Calculations on the (010) surface plane of monoclinic Ga12Cd11Ag12EuTe36 (Cm) with r2SCAN+rVV10 yield a surface formation energy of 0.34 J/m2.
With r2SCAN meta-GGA, we obtain for monoclinic Ru4InPb3O14 (C2) a total magnetic moment per atom of 0.00 μB/atom.
Calculations on the (302) surface plane of orthorhombic Rh2CaO4 (Pnma) with r2SCAN meta-GGA yield a surface formation energy of 1.85 J/m2.
With r2SCAN+rVV10, we obtain for tetragonal ThSiTe (I4/mmm) a density ρ of 8.08 g/cm^3, a ΔE vs. competing phases of 30 meV per atom, an E_coh of 5.58 eV per atom and a N(EF) of 0.20 per eV per atom. Experimentally, ThSiTe (tetragonal) has a density of 8.07 g/cm³ (powder, calculated from X-ray cell).
With r2SCAN meta-GGA, we obtain for orthorhombic Sn3HfBi4Ba4K4O24 (Fmmm) a volume of 14.4 Å³/atom.
Calculations on the (121) surface of LuCoO3 perovskite (Pnma) (no spin) with r2SCAN meta-GGA yield an ionisation energy of 5.68 eV.
Calculations on PdTi16V7O40 (P-1) with HSE06 hybrid DFT yield a density ρ of 4.54 g/cm^3 and a ΔE vs. competing phases of 67 meV per atom.
With r2SCAN+D4, we obtain for the (0001) surface plane of rhombohedral Hf2ON2H2 (R-3m) a surface formation energy of 0.20 J/m2.
Calculations on the (110) surface plane of cubic CuReO4 (copper(I) perrhenate) (P-43m) with r2SCAN+U+rVV10 yield an ionisation energy of 7.24 eV.
With r2SCAN+rVV10, we obtain for trigonal InSb (indium(III) antimonide) (P-3m1) a volume of 35.0 Å³/atom. Measurements on InSb (F-43m) find a volume of 34.12 Å³/atom (diffraction).
With r2SCAN+rVV10, we obtain for rhombohedral BeAlO3H (R3m) a shear modulus G of 90 GPa and a modulus of elasticity of 233 GPa.
With r2SCAN+rVV10, we obtain for Li3Ba2AgTe4 (Pmc21) a total magnetic moment per atom of 0.00 μB/atom.
With r2SCAN meta-GGA, we obtain for orthorhombic TlRhMg (Cmcm) a volume of 20.5 Å³/atom.
With r2SCAN+D4, we obtain for rhombohedral MoV6Se14 (R3) a formation energy per atom of -0.82 eV per atom.
Calculations on monoclinic Zn6Cu12PbGe5S24 (C2) with r2SCANh yield a formation energy per atom of -0.59 eV per atom.
Calculations on rhombohedral InPtTe (R-3m) with r2SCAN+rVV10 yield a formation energy per atom of -0.43 eV per atom.
Calculations on TlSe-type TlInS2 (I4/mcm) with r2SCAN+rVV10 yield a volume of 25.3 Å³/atom. Experimentally, TlInS2 (P63/mmc) has a volume of 23.63 Å³/atom (diffraction).
With r2SCAN meta-GGA, we obtain for cubic HfTmN2 (Fd-3m) a volume of 12.4 Å³/atom.
Calculations on the (001) surface plane of triclinic SnTi3NiMgO10 (P-1) with the study of adsorption in HSE06+D4 (starting from r2SCAN's structures) yield an OH adsorption energy (HSE06+D4) of 0.86 eV.
With HSE06 hybrid DFT, we obtain for orthorhombic dibarium silicate a formation energy per atom of -3.09 eV per atom. Experimentally, Ba2SiO4 (Pnma) has a formation enthalpy of -544.8 kcal/mol.
With r2SCAN+rVV10, we obtain for NaCl-type neodymium monoantimonide a shear modulus G of 38 GPa and a modulus of elasticity of 94 GPa.
Calculations on tetragonal Al15CdNi29Hf15 (I-4) with r2SCAN meta-GGA yield a total magnetic moment per atom of 0.00 μB/atom.
Calculations on the (10-17) surface plane of rhombohedral AgYO2 (R-3m) with r2SCAN meta-GGA yield an ionisation energy of 4.70 eV.
Calculations on the (11-26) surface plane of rhombohedral Ga2Zn2O5 (R3m) with r2SCAN meta-GGA yield a surface formation energy of 1.27 J/m2.
Calculations on hexagonal ZnBe3CuSc (P-6m2) with r2SCAN meta-GGA yield a density ρ of 4.61 g/cm^3, a ΔE vs. competing phases of 39 meV per atom, an E_coh of 3.68 eV per atom and a N(EF) of 0.34 per eV per atom.
With r2SCAN meta-GGA, we obtain for Mn15Co21Zn2 (P-1) a compression modulus of 152 GPa.
Calculations on monoclinic Zn2Rb2O3 (P21/m) with HSE06 hybrid DFT yield a volume of 17.2 Å³/atom.
Calculations on the (103) surface plane of tetragonal In2CuPt2Hf3Sb (I-4m2) with r2SCAN meta-GGA (remark: may be polar) yield a surface formation energy of 1.62 J/m2.
Calculations on trigonal Pt2Hf2N (P-3m1) with r2SCAN meta-GGA yield a volume of 15.8 Å³/atom.
Calculations on cubic Na24K5 (I-43m) with r2SCAN meta-GGA yield a volume of 43.6 Å³/atom.
Calculations on the (010) surface plane of monoclinic Hg11GdPSe4S7 (Pc) with r2SCAN+rVV10 yield a surface formation energy of 0.53 J/m2.
Calculations on Br incorporated on the Te sublattice (Br_Te) in triclinic Al5Mg4BiTe10 (P1) with the study of a defect in HSE06 (with r2SCAN+rVV10's lattice and size correction) yield a HSE06 bromine donor ionization energy of 0.80 eV, a defect acceptor ionization energy EA − EV calculated with HSE06 of 1.75 eV and a HSE06 depth of the defect's deepest level from the nearer band edge of 0.80 eV.